{"compound": "Hf2SiAs3", "space_group": "P-4m2", "method": "DFT-HSE06", "calculated bandgap energy [eV]": 0.0}
{"compound": "cubic AlVO4", "space_group": "F-43m, #216", "system": "+2% biaxial strain in the (001) plane", "method": "DFT-HSE06", "calculated bandgap energy [eV]": 4.9}
{"compound": "monoclinic RbHS", "space_group": "P2_1/m, #11", "system": "+0.75% biaxial strain in the (010) plane", "method": "DFT-HSE06", "calculated bandgap energy [eV]": 4.2}
{"compound": "tetragonal Rh2NiSb", "space_group": "I4/mmm, #139", "method": "DFT-HSE06", "calculated bandgap energy [eV]": 0.0}
{"compound": "tetragonal AgH4MoNO4", "space_group": "I-4, #82", "method": "B1WC", "calculated bandgap energy [eV]": 4.4}
{"compound": "monoclinic K2ZnPbO4", "space_group": "P2/m, #10", "system": "on the lattice of K2CdPbO4", "method": "evGW@r²SCAN", "calculated bandgap energy [eV]": 2.6}
{"compound": "rhombohedral B4N2PAs", "space_group": "R3m, #160", "system": "+1.6% uniaxial strain along [11-20]", "method": "DFT-HSE06", "calculated bandgap energy [eV]": 0.6}
{"compound": "HfS3", "space_group": "P21/m", "system": "+3% uniaxial strain along [010]", "method": "HSE06+D3", "calculated bandgap energy [eV]": 2.1, "experiment": "unstrained HfS3 (monoclinic P2_1/m, P21/m): band gap = 2.45 eV (single crystal, UV-VIS absorption)"}
{"compound": "ZnPd2In", "space_group": "Fm-3m", "method": "DFT-r2SCAN", "calculated bandgap energy [eV]": 0.0}
{"compound": "Sn2Sb2Te2Se3", "space_group": "Cm", "method": "DFT-PBEsol", "calculated bandgap energy [eV]": 0.0}
{"compound": "orthorhombic Hf3TaCN3", "space_group": "Pmmm, #47", "method": "DFT-PBEsol", "calculated bandgap energy [eV]": 0.0}
{"compound": "rock-salt InAs", "space_group": "Fm-3m, #225", "system": "-1.5% uniaxial strain along [110]", "method": "DFT-HSE06", "calculated bandgap energy [eV]": 0.0, "experiment": "unstrained InAs (phase not stated): band gap = 0.36 eV (typical value)"}
{"compound": "rhombohedral In5NP2As2", "space_group": "R3m, #160", "system": "at 1 GPa", "method": "r²SCAN+D3(BJ)-ATM", "calculated bandgap energy [eV]": 0.0}
{"compound": "rhombohedral In3GaS4", "space_group": "R3m, #160", "system": "on the lattice of In3GaSe4", "method": "RS-DDH", "calculated bandgap energy [eV]": 1.5}
{"compound": "tetragonal LaNiCuSi2", "space_group": "I-4m2, #119", "method": "DFT-HSE06", "calculated bandgap energy [eV]": 0.0}
{"compound": "Rb2LaBiTe3S", "space_group": "Pm", "method": "CAM-B3LYP", "calculated bandgap energy [eV]": 4.6}
{"compound": "tetragonal SrAg2P2", "space_group": "I4/mmm, #139", "method": "DFT-HSE06", "calculated bandgap energy [eV]": 0.0}
{"compound": "monoclinic LaZn2Ge2", "space_group": "C2/m, #12", "method": "DFT-PBEsol", "calculated bandgap energy [eV]": 0.0}
{"compound": "rhombohedral AlSiS", "space_group": "R-3m, #166", "system": "+1.5% biaxial strain in the (0001) plane, other dimensions held", "method": "r²SCAN+D3(BJ)", "calculated bandgap energy [eV]": 1.4}
{"compound": "orthorhombic NbAsS", "space_group": "Immm, #71", "system": "on the lattice of NbPS", "method": "r²SCAN+D3(BJ)+SOC", "calculated bandgap energy [eV]": 0.0}
{"compound": "tetragonal Fe7Ga", "space_group": "I4/mmm, #139", "method": "r²SCAN+rVV10", "calculated bandgap energy [eV]": 0.0}
{"compound": "tetragonal MgIr2Ga", "space_group": "P4/mmm, #123", "system": "-0.75% biaxial strain in the (100) plane", "method": "DFT-PBEsol", "calculated bandgap energy [eV]": 0.0}
{"compound": "cubic BaZrO3", "space_group": "Pm-3m", "system": "+1% uniaxial strain along [001]", "method": "B3PW91", "calculated bandgap energy [eV]": 4.8, "experiment": "unstrained BaZrO3 (perovskite, Pm-3m): band gap = 5.0 eV (powder, optical spectroscopy)"}
{"compound": "tetragonal GaN", "space_group": "P4_2/mnm, #136", "system": "at 12 GPa", "method": "HSEsol", "calculated bandgap energy [eV]": 3.5, "experiment": "GaN (wurtzite, P63mc) at ambient pressure: band gap = 3.42 eV (300 K)"}
{"compound": "β-SrCN2", "system": "at 4 GPa", "method": "DFT (LDA)", "calculated bandgap energy [eV]": 3.1}
{"compound": "orthorhombic Ir2PtZn4", "space_group": "Cmmm, #65", "method": "r²SCAN-L", "calculated bandgap energy [eV]": 0.0}
{"compound": "orthorhombic Al4AsSb3", "space_group": "Pmm2, #25", "method": "r²SCAN50", "calculated bandgap energy [eV]": 3.4}
{"compound": "cubic ZrRuNiMg", "space_group": "F-43m, #216", "system": "on the lattice of ZrRuNiIn", "method": "DFT-PBEsol", "calculated bandgap energy [eV]": 0.0}
{"compound": "tetragonal BaCu2O4", "space_group": "I4_1/a, #88", "method": "r²SCAN+D3(BJ)", "calculated bandgap energy [eV]": 1.0}
{"compound": "Cu10SnGe", "space_group": "C2/m", "system": "at 3 GPa", "method": "DFT-r2SCAN", "calculated bandgap energy [eV]": 0.0}
{"compound": "tetragonal MgZnGa6", "space_group": "P4/mmm, #123", "method": "r²SCAN+D3(BJ)", "calculated bandgap energy [eV]": 0.0}
{"compound": "orthorhombic Au2Ag", "space_group": "Immm, #71", "method": "DFT-r2SCAN", "calculated bandgap energy [eV]": 0.0}